Calculated properties

DFT-LDA gives the (110) surface plane of NaGaO2 (sodium gallate) [I-42d] (7.3 Å film) a computed minimum direct band gap of 2.416 eV.
PET-OMat-S (machine-learned potential) predicts that Ba3Pb5 [Cmcm] has a volume of 38.1 Å³/atom. As measured, it has a volume of 35.91 Å³/atom (diffraction).
DFT (PBEsol) predicts that BaCdTiSe4 [P2_1/m] has a mean bond length at the Cd site for 6-fold coordination of 2.853 Å.
DFT (r2SCAN) gives In5AsSb4 [Cm] a volume of 33.8 Å³/atom.
hybrid DFT (HSE06) gives the (010) surface plane of FeCo2B [Pnma] (6.5 Å film) a computed energy gap of 0.00 eV.
hybrid DFT (HSE06) gives Ca2In4O7N [P1] (middle pair) a computed ε(lowest unoccupied) − ε(highest occupied) of 0.924 eV, a total spin moment per cell of 2 μ_B and a maximum local spin moment of 0.699 μ_B.
hybrid DFT (HSE06) predicts that an O_i⁰ center in YNbO4 (yttrium niobate) [P2/c] (24-atom cell) has a maximum change in position of a host atom of 0.495 Å.
rev-vdW-DF2 predicts that the (110) surface plane of TaWCr2 [Fm-3m] (8.6 Å film) has a mean density of states in a window of roughly ±0.2 eV centred on EF of 1.007 states/eV per atom.
hybrid DFT (HSE06) gives the (10-10) surface of HfPo [P63/mmc] (6.4 Å film) a computed minimum direct band gap of 0.688 eV.
TM predicts that the (100) surface plane of TaWMo2 [Immm] (11.1 Å film) has a mean density of states in a window of roughly ±0.2 eV centred on EF of 0.800 states/eV per atom.
DFT (PBEsol) predicts that the (100) surface plane of Sc3SiN [P4/mbm] (6.0 Å film) has a surface energy σ of 1.55 J/m².
r2SCAN+SOC predicts that Ba3Mg2Zn [P4/mmm] has a mean density of states in a window of roughly ±0.4 eV centred on EF of 0.887 states/eV per atom.
DFT-LDA gives the (11-20) surface plane of Sc3GeS2 [P-3m1] (5.6 Å film) a mean density of states in a window of roughly ±0.2 eV centred on EF of 0.805 states/eV per atom.
DFT (PBEsol) predicts that a Cr_Ti center (next to 10 Pd and 4 Ti) in Ti3Pd5 [P4/mmm] (1 in 12) has a mean density of states in a window of roughly ±0.4 eV centred on EF of 0.784 states/eV per atom, a degree of spin polarisation around EF of -0.77 % and a maximum local spin moment of 2.729 μ_B.
TASK gives the (110) surface plane of MnAuCuAl [F-43m] (8.6 Å film) a vacuum work function of 4.30 eV.
HSEsol gives the (11-20) surface of KCrO2 [P63/mmc] (6.1 Å film) (remark: not the ground state) a computed energy gap of 2.05 eV.